CuCoAl2 in P4/mmm, lattice parameters set to Ti2CoCu values
functional: DFT (PBEsol)
density of states within about 0.2 eV of the Fermi level: 0.382 states/eV per atom
mean Fermi velocity: 5.600 10⁵ m/s
spin polarisation near the Fermi level: 0.16 %
largest spin moment on one atom: 0.534 μB

ordered RuGe0.25Si0.75 in R3
functional: r2SCAN meta-GGA
remark: doubtful: the gap is so narrow that the bands may be inverted
electron effective mass: 1.16 m_e

ordered Cd0.75Hg0.25Te in Pm, +3% strain applied along the [010] axis
functional: Stillinger-Weber (force field)
energy relative to the unstrained cell: 4.580 meV/atom
uniaxial stress, positive in tension: 1.443 GPa

YSc2InN4 in Pmm2, +0.8% biaxial strain in the (001) plane
functional: MS2
calculated band gap: 1.06 eV

GeCTe4 in C2, external pressure of 1 GPa
functional: DFT (PBE)
volume: 32.4 Å³/atom

MgGeSi2P4 in I-4
functional: r2SCAN meta-GGA
remark: doubtful: it includes the strain energy of another functional's geometry
formation energy: -0.18 eV/atom

TaVO4 in Cmmm
functional: BLYP
magnetic moment: 0.33 μB/atom

GeSi5C5Sn in R3, -2% biaxial strain in the (0001) plane
functional: DFT (PBE)
volume: 12.4 Å³/atom

ordered Ba0.5Sr0.5CuO2 in Amm2, -0.8% strain applied along the [100] axis
functional: DFT (PBE)
volume: 16.0 Å³/atom

HfZrO4 in P4/mmm, at 4 GPa
functional: PET-MAD-S 1.6 (machine-learned potential)
volume: 10.7 Å³/atom

OsCs2Br6 in Fm-3m
functional: r2SCAN meta-GGA
volume: 34.7 Å³/atom

BiSbAs2O8 in Pm
functional: DFT-LDA
calculated smallest direct gap: 3.010 eV

wurtzite InAs in P63mc
functional: PET-OMAD-S (machine-learned potential)
lowest optical phonon at the zone centre (negative if imaginary): 40.01 cm⁻¹

CSi7 in P-43m
functional: DFT-LDA
density of states within about 0.2 eV of the Fermi level: 0.059 states/eV per atom
shear modulus (Hill average): 77.53 GPa
Young's modulus (Hill average): 189.7 GPa
elastic constant C11: 193.1 GPa
elastic constant C12: 75.11 GPa
elastic constant C44: 93.09 GPa

SnPbCa2O6 in P4/mmm
functional: DFT (PBEsol)
remark: doubtful: the gap is so narrow that the bands may be crossed or inverted
calculated band gap: 0.11 eV

L10 PtFe
functional: DFT-LDA
density of states within about 0.2 eV of the Fermi level: 0.711 states/eV per atom
mean Fermi velocity: 4.662 10⁵ m/s
spin polarisation near the Fermi level: -18.08 %
largest spin moment on one atom: 2.670 μB
measured: ordered moment 2.8 μB (for Fe, by neutron diffraction, on a bulk sample)

PdCl2 in C2/m
functional: rev-vdW-DF2
calculated band gap: 0.48 eV

Al3RhRu4Ti2 in P4mm, (110) in-plane biaxial strain of -2.25%
functional: PW91
density of states within about 0.2 eV of the Fermi level: 0.462 states/eV per atom

layered perovskite MoSr2O4 in I4/mmm, external pressure of 8 GPa
functional: PET-OMAD-S (machine-learned potential)
volume: 13.1 Å³/atom

tetragonal NbKO3, (001) in-plane biaxial strain of -2.4%, no out-of-plane cell relaxation
functional: HSE06@PBE
calculated band gap: 3.63 eV

Ni3CoSi8 in Pmmm, +3.6% strain applied along the [001] axis
functional: DFT (PBEsol)
energy relative to the unstrained cell: 9.579 meV/atom
uniaxial stress, positive in tension: 6.695 GPa

PbTe in P63/mmc
functional: GW (G0W0@PBE)
remark: doubtful: the step to a band edge, which was taken from another method's bands, may not hold here
calculated smallest direct gap: 0.496 eV
measured: PbTe (rocksalt, Fm-3m): smallest direct gap 0.32 eV (300 K, direct)

Mo6NaSe8 in R-3
functional: MACE-MPA-0 (machine-learned potential)
volume: 21.5 Å³/atom
measured: volume 20.66 Å³/atom (300 K, diffraction)

L12 MgAg3 in Pm-3m, +0.5% biaxial strain in the (001) plane
functional: optB88-vdW
lowest optical phonon at the zone centre (negative if imaginary): 97.72 cm⁻¹